| Crystal | Symmetry | Case | Functional | Remark | Result | experiment |
|---|---|---|---|---|---|---|
| Sr2LaTaO6 | P2_1/c | - | mBEEF | - | calculated maximum gap around the Fermi energy 4.276 eV; calculated energy gap between occupied and unoccupied states 4.276 eV | - |
| CsCdVCl6 | P312 | neutral hydrogen in an interstitial position, 27 atoms/cell | B3PW91 | doubtful | calculated maximum gap around the Fermi energy 2.104 eV | - |
| ordered Rb0.8K0.2I | Immm | - | r²SCAN+D4 | - | calculated maximum gap around the Fermi energy 4.418 eV; calculated energy gap between occupied and unoccupied states 4.418 eV | - |
| Mg5ZnO6 | R3 | In substituting for Mg (site 3 of 3), 1 in 20 | DFT-r2SCAN | - | calculated maximum gap around the Fermi energy 2.999 eV; calculated energy gap between occupied and unoccupied states 0.000 eV | - |
| Al2NP | R3m | - | HSE06+D3(BJ) | - | calculated maximum gap around the Fermi energy 0.307 eV; calculated energy gap between occupied and unoccupied states 0.307 eV | - |
| Sn3Br2I4 | P-3m1 | indium-on-tin substitution (next to 3 Br and 3 I), 1 out of 12 | DFT-HSE06 | - | calculated maximum gap around the Fermi energy 0.967 eV; calculated energy gap between occupied and unoccupied states 0.467 eV | - |
| InAlN2 | R3m | neutral In-on-Al antisite (site 1 of 2), 32-atom cell | DFT-HSE06 | - | calculated maximum gap around the Fermi energy 1.570 eV; calculated energy gap between occupied and unoccupied states 1.570 eV | Al0.5In0.5N (alloy, wurtzite, P63mc): optical gap 2.56 eV (film, sputtered on sapphire, degenerate n-type 10^20-10^21 cm-3, Burstein-Moss shifted) |
| kesterite AgCuZnSnSe4 | - | - | DFT-HSE06 | doubtful | calculated maximum gap around the Fermi energy 0.865 eV | AgCuZnSnSe4 (alloy, I-4): band gap 1.12 eV (film) |
| TiSiO4 | F-43m | Al substituting for Ti, 1 in 4 | WC | - | calculated maximum gap around the Fermi energy 3.825 eV; calculated energy gap between occupied and unoccupied states 0.000 eV | - |
| PtZnC4N4 | P4_2/mcm | - | DFT (LDA) | - | calculated maximum gap around the Fermi energy 3.991 eV; calculated energy gap between occupied and unoccupied states 3.991 eV | - |
| rock-salt ZnO | Fm-3m | - | DFT-HSE06 | - | calculated maximum gap around the Fermi energy 2.665 eV; calculated energy gap between occupied and unoccupied states 2.665 eV | ZnO (wurtzite, P63mc): band gap 3.2 eV |
| Cd5ZnSe4Te2 | Cm | neutral tellurium vacancy defect (next to 2 Cd and 2 Zn), 36 atoms/cell | HISS+SOC | - | calculated maximum gap around the Fermi energy 1.708 eV; calculated energy gap between occupied and unoccupied states 1.708 eV | - |
| SnPtS3Se | C2/m | bismuth-on-platinum substitution, 1 out of 8 | DFT-HSE06 | - | calculated maximum gap around the Fermi energy 0.967 eV; calculated energy gap between occupied and unoccupied states 0.000 eV | - |
| Cu2As2ClF9 | P1 | short dopant–dopant distance | TM | not the ground state; doubtful: the moment doesn't fit the electron count, so bands are partly filled on this k-mesh | calculated maximum gap around the Fermi energy 2.104 eV; calculated energy gap between occupied and unoccupied states 0.000 eV | - |
| CdZn2Se2Te | P3m1 | - | r²SCAN-L | - | calculated maximum gap around the Fermi energy 0.883 eV; calculated energy gap between occupied and unoccupied states 0.883 eV | - |
| AgC4N3 | Ima2 | B substituting for C (site 3 of 3), 1 in 32 | HSE06+D3(BJ) | doubtful: the cell isn't fully relaxed | calculated maximum gap around the Fermi energy 3.729 eV; calculated energy gap between occupied and unoccupied states 0.984 eV; total spin moment ms of the cell 1 μ_B; max. atomic spin moment ms 0.232 μ_B | - |
| Cd2Hg4Se3Te3 | Cm | neutral tellurium vacancy defect (next to 1 Cd and 3 Hg), 36 atoms/cell | HSE12s | - | calculated maximum gap around the Fermi energy 1.105 eV; calculated energy gap between occupied and unoccupied states 1.105 eV | - |
| Pb3Sn2S4Se | Imm2 | neutral tin vacancy defect (site 2 of 2), 30 atoms/cell | HISS | - | calculated maximum gap around the Fermi energy 0.364 eV; calculated energy gap between occupied and unoccupied states 0.364 eV | - |
| orthorhombic InS | Pnnm | rhenium-on-indium substitution, 1 out of 16 | DFT-HSE06 | doubtful | calculated maximum gap around the Fermi energy 0.221 eV; calculated energy gap between occupied and unoccupied states 0.221 eV | undoped InS (β, orthorhombic, Pnnm): band gap 2.07 eV (indirect) |
| ordered In0.5Ga0.5Se0.5Te0.5 | - | two-dimensional structure | HISS | - | calculated maximum gap around the Fermi energy 1.603 eV; calculated energy gap between occupied and unoccupied states 1.603 eV | - |
| ordered Ga0.625Al0.375P0.625As0.375 | P1 | zinc-on-aluminum substitution (next to 1 As, 1 Ga and 2 P), 1 out of 6 | DFT-HSE06 | - | calculated maximum gap around the Fermi energy 0.881 eV; calculated energy gap between occupied and unoccupied states 0.000 eV | - |
| AuCuIn2Te4 | I-4 | cadmium-on-gold substitution, 1 out of 5 | DFT-HSE06 | - | calculated maximum gap around the Fermi energy 0.519 eV; calculated energy gap between occupied and unoccupied states 0.000 eV | - |
| AgMnBr3 | C2/m | - | DFT-HSE06 | - | calculated maximum gap around the Fermi energy 3.332 eV; calculated energy gap between occupied and unoccupied states 3.332 eV; max. atomic spin moment ms 4.554 μ_B | - |
| Tl2ZnI4 | P2_1 | neutral iodine vacancy defect (site 2 of 4), 28 atoms/cell | DFT-HSE06 | - | calculated maximum gap around the Fermi energy 3.173 eV; calculated energy gap between occupied and unoccupied states 0.000 eV | - |